Simulation summary

## CdLi₂S₄Sn (I4̄2m, #121)
PBEsol+D3(BJ) results
hole effective mass mh* harmonically averaged over directions: 0.536 m_e
isotropic shear modulus μ (Hill approximation): 14.99 GPa
VRH-averaged elastic modulus E: 40.50 GPa
c11: 62.71 GPa
c12: 46.60 GPa

## Au₆GaPd (I4/mmm, #139)
vdW-DF-C09 results
calculated band gap Eg: 0.00 eV

## CaMgO₁₀Ti₄ (Amm2, #38), -1% uniaxial strain parallel to [001]
DFT (PBEsol) results
mean atomic volume: 13.7 Å3/atom

## C4H9Cl2F3O3PSeSb (P21/c), on the lattice of C4H9Cl2F3O3PSSb
vdW-DF-cx results
electron effective mass: 2.18 m_e

## CdSn₄Te₅ (I4/mmm, #139)
TPSS results
DOS near EF (about ±0.2 eV): 0.105 states/eV per atom

## C₂GaMo₄Ni (P6̄m2, #187)
DFT (PBEsol) results
mean atomic volume: 12.7 Å3/atom

## CuInSSe (Cc, #9), P1 ordering, 67% unlike pairs
evGW0@r²SCAN results
calculated band gap Eg: 0.37 eV
lab value: CuInSSe (alloy, I-42d): band gap 1.2 eV

## GeMgO₃ (P2₁/m, #11), -1.5% uniaxial strain parallel to [010]
HSE06+D3 results
a-axis lattice constant: 5.532 Å
length of lattice vector b: 2.930 Å
unit-cell parameter c: 7.473 Å
density: 4.008 g/cm³
average nearest-neighbour interatomic distance: 1.781 Å
shortest Ge–neighbor distance in the first coordination shell: 1.715 Å
lab value: unstrained GeMgO3 (ilmenite, R-3): density 4.97 g/cm³

## IInSe (P3m1, #156)
DFT-LDA results
electron effective mass: 0.30 m_e

## Mn4GaC2As (P-6m2), spins ferromagnetic
BEEF-vdW results
DOS near EF (about ±0.2 eV): 0.608 states/eV per atom
spin polarization around the Fermi energy: -17.51 %
maximum site-projected spin moment: 2.119 Bohr magnetons

## AlFe₂LaO₆ (P4/mmm, #123)
HSEsol results
calculated band gap Eg: 0.00 eV

## Cd₂S₃Se₃Zn₄ (P3m1, #156)
HSE12s results
calculated band gap Eg: 1.85 eV

## Ta2W3Mo2 (R-3m)
PET-OMat-S (machine-learned potential) results
bulk modulus K: 253 GPa

## BiC₂HgZr₄ (P6̄m2, #187)
vdW-DF-cx results
mean atomic volume: 18.0 Å3/atom

## In₃Ni₂ (P3̄m1, #164), -1.2% uniaxial strain parallel to [0001]
SG4 results
calculated band gap Eg: 0.00 eV

## Hg2Sn2P3Sb (C2)
r2SCAN meta-GGA results
formation enthalpy: 0.03 eV/atom